Calculated properties

| formula | space group | case | experiment | functional | calculated smallest direct gap [eV] |
|---|---|---|---|---|---|
| ordered Mg$_{0.5}$Zn$_{0.5}$O | #156 | (11-20) face, 6.6-Å-thick slab | Mg0.5Zn0.5O (alloy, P63mc): band gap = 4.5 eV (film) | WC | 2.325 |
| ordered Ba$_{0.5}$Ca$_{0.5}$F$_{2}$ | #166 | (11-20) face, 10.3-Å-thick slab | - | PBE0@PBE | 8.079 |
| In2SeS | P3m1 | sheet, 1 layer | - | HSE06@PBE | 2.534 |
| KSn2AsBr2 | P-6m2, no. 187 | (11-20) surface plane, film thickness 6.3 Å | - | DFT (PBE) | 0.319 |